{"formula": "Ni6SiAs", "sg": "P4/mmm", "xc": "HSE06", "formation energy [eV atom⁻¹]": -0.27}
{"formula": "As1 B2 Ga1 N2", "sg": "P3m1", "xc": "LAK", "remark": "doubtful: it includes the strain energy of another functional's geometry", "formation energy [eV atom⁻¹]": -0.07}
{"formula": "Co1 Ga1 Sn1", "sg": "F-43m", "xc": "N12", "formation energy [eV atom⁻¹]": -0.25}
{"formula": "CoRuAu2", "sg": "I-4m2", "xc": "SevenNet-0 (machine-learned potential)", "remark": "doubtful: it relaxed to a cell whose proportions differ from the given one's by over 8%", "formation energy [eV atom⁻¹]": 0.45}
{"formula": "copper indium sulfide", "sg": "R3m", "xc": "PET-OMat-S+D3(BJ) (machine-learned potential)", "formation energy [eV atom⁻¹]": -0.49, "expt.": "CuInS2 (I-42d): formation enthalpy -221.7 kJ/mol"}
{"formula": "ordered Hf1.5Zr0.5CS", "sg": "P3m1", "xc": "HSE06", "remark": "doubtful: it includes the strain energy of another functional's geometry", "formation energy [eV atom⁻¹]": -1.49}
{"formula": "Cd1 Ge1 Li2 Se2 Te2", "sg": "Fmm2", "xc": "PBEsol", "formation energy [eV atom⁻¹]": -0.58}
{"formula": "B3 In1 N4", "sg": "Cm", "xc": "SevenNet-l3i5 (machine-learned potential)", "formation energy [eV atom⁻¹]": -0.58}
{"formula": "SbAl3As4", "sg": "P3m1", "xc": "r²SCAN", "formation energy [eV atom⁻¹]": -0.32}
{"formula": "Al1 Ge1", "sg": "Cm", "xc": "r²SCAN", "formation energy [eV atom⁻¹]": 0.09}
{"formula": "ordered Sn0.75Ge0.25S", "sg": "Pm", "xc": "LDA", "formation energy [eV atom⁻¹]": -0.47}
{"formula": "Au1 La1 Pt1 Zn1", "sg": "R3m", "xc": "revTPSS", "formation energy [eV atom⁻¹]": -0.70}
{"formula": "Si1 V5", "sg": "Cmmm", "xc": "r²SCAN", "formation energy [eV atom⁻¹]": -0.28}
{"formula": "InBP2", "sg": "Pmc21", "xc": "PBEsol", "formation energy [eV atom⁻¹]": -0.05}
{"formula": "Ag2 Se2 Sr1", "sg": "P-3m1", "xc": "rSCAN", "formation energy [eV atom⁻¹]": -1.01}
{"formula": "Se6 Ti2 Zr1", "sg": "P-3m1", "xc": "r2SCAN-L", "remark": "doubtful: it includes the strain energy of another functional's geometry", "formation energy [eV atom⁻¹]": -1.30}
{"formula": "Cu1 Ti3", "sg": "Pm-3n", "xc": "r²SCAN", "formation energy [eV atom⁻¹]": -0.06}
{"formula": "Pb4HgS5", "sg": "R-3m", "xc": "PET-MAD-S 1.6 (machine-learned potential)", "formation energy [eV atom⁻¹]": -0.58}
{"formula": "Cl6 Cu1 Li1 Sr1", "sg": "P312", "xc": "r²SCAN", "formation energy [eV atom⁻¹]": -1.59}
{"formula": "ordered In0.25Ga0.5Al0.25Sb", "sg": "Amm2", "xc": "PBEsol+D3(BJ)", "remark": "doubtful: it includes the strain energy of another functional's geometry", "formation energy [eV atom⁻¹]": -0.02}
{"formula": "La1 Si2 Sr1", "sg": "Pmc21", "xc": "SOGGA", "formation energy [eV atom⁻¹]": -0.63}
{"formula": "C2 N2 V1 Zr3", "sg": "R-3m", "xc": "r²SCAN", "remark": "not the ground state; doubtful", "formation energy [eV atom⁻¹]": -1.25}
{"formula": "ordered CuIn0.5Ga0.5SeTe", "sg": "C2", "xc": "TM", "remark": "doubtful: it includes the strain energy of another functional's geometry", "formation energy [eV atom⁻¹]": -0.25}
{"formula": "Ag1 Br2 Cl4 Fr2 Sc1", "sg": "I4/mmm", "xc": "PBEsol", "formation energy [eV atom⁻¹]": -1.76}
{"formula": "Al2 Pd3", "sg": "I4/mmm", "xc": "r2SCAN+rVV10", "remark": "doubtful: it includes the strain energy of another functional's geometry", "formation energy [eV atom⁻¹]": -0.86}
{"formula": "Ca3Sn2PbTe6", "sg": "C2/m", "xc": "SCAN", "remark": "doubtful: it includes the strain energy of another functional's geometry", "formation energy [eV atom⁻¹]": -1.05}
{"formula": "Ag1 Ga1 Sr1 Zn1", "sg": "R3m", "xc": "PBEsol", "formation energy [eV atom⁻¹]": -0.26}
{"formula": "ordered MgPb2Se2.5Te0.5", "sg": "P3m1", "xc": "r²SCAN", "formation energy [eV atom⁻¹]": -0.74}
{"formula": "F1 K2 O2 Rh1", "sg": "P-3m1", "xc": "r²SCAN", "formation energy [eV atom⁻¹]": -1.78}
{"formula": "Nb2 S5", "sg": "C2/c", "xc": "PBEsol", "formation energy [eV atom⁻¹]": -0.75}
{"formula": "Ba2Zn2SiGa", "sg": "P-6m2", "xc": "PBEsol+D3", "formation energy [eV atom⁻¹]": -0.32}
{"formula": "Al3 Ga1 Ge2 Sc3", "sg": "P-62m", "xc": "r²SCAN", "formation energy [eV atom⁻¹]": -0.62}